Calculated properties

crystal	space group	system	functional	cell volume per atom [Å³ per atom]	expt.
HfTi3Si4	Pmmm	-1% uniaxial strain along [100]	PBEsol	14.8	-
TiCu2Al	P4/mmm	P4/mmm order with 67% unlike pairs	PBEsol	13.5	TiCu2Al (Fm-3m): volume = 13.66 Å³/atom (diffraction)
Rh	Fm-3m	+1.2% uniaxial strain along [111]	TM	13.8	unstrained Rh (Fm-3m): volume = 13.75 Å³/atom (diffraction)
TaV2Nb2Si10	I4/mmm	at 2.5 GPa	r2SCAN	13.6	-
SrNiPt3S5O3	Cm	-	PBEsol	19.5	-
Ca4PbO5	I4	-	r2SCAN	14.7	-
Zr3SiAs	Cmcm	-	r2SCAN	20.9	-
GeSi2	P-3m1	-	HSE06	20.9	-